First-principles data

RuSbO4 in I41md, No. 109; DFT (r2SCAN); cell volume per atom 11.3 Å^3/atom
Janus SnSeS; hybrid DFT (HSE06); calculated energy band gap 1.62 eV; vs experiment: SnSeS (alloy, P-3m1): band gap = 1.59 eV (nanostructure, diffuse reflectance)
ScV5Ge5 in C2/m; Meep, on r²SCAN; wire grid polarizer contrast ratio at 365 nm 31.9 dB; WGP transmission T (λ = 365 nm) 65 %
Cr8Ru in I4/mmm, No. 139; DFT (r2SCAN); G 117 GPa; Young's modulus 269 GPa
La2Al3Sn in Pmm2, No. 25; r²SCAN, for the best-conducting or the mean polarisation (remark: above a zero of ε1 at 0.68 eV that is too damped to count); energy of the first plasmon for the polarisation of highest conductivity or averaged over polarisations 12.80 eV
Ag2BiCuSe4 in I-4, No. 82; DFT-PBEsol; formation energy -0.08 eV per atom
CsTe2O6 in R-3m, No. 166; DFT (r2SCAN); κL along a at 300 K (BTE, r2SCAN) 2.45 W m⁻¹ K⁻¹; κph(300 K) parallel to b from the Peierls–Boltzmann equation at the r²SCAN level 2.45 W m⁻¹ K⁻¹; c-axis κ_lat at 300 K from first-principles Boltzmann transport (r²SCAN) 2.54 W m⁻¹ K⁻¹; phonon mean free path at 50% cumulative lattice thermal conductivity at 300 K (BTE, r2SCAN) 10.0 nm; direction-averaged phonon thermal conductivity of the isotopically pure crystal at 300 K from the Boltzmann transport equation with r2SCAN 2.49 W m⁻¹ K⁻¹; 4-phonon to total scattering rate ratio for heat-carrying modes (phonon BTE, r2SCAN, 300 K) 12.4 %
ferropseudobrookite (iron dititanate); r²SCAN+U; mean free path at which the normalized cumulative κph reaches 0.5 at 300 K in r²SCAN+U BTE calculations 52.3 nm; four-phonon contribution to the total scattering rate of heat-carrying phonons at 300 K (BTE, r2SCAN+U) 8.5 %; normalised phonon thermal conductivity κph/κph,bulk at grain size d = 50 nm and T = 300 K (r2SCAN+U) 54.7 %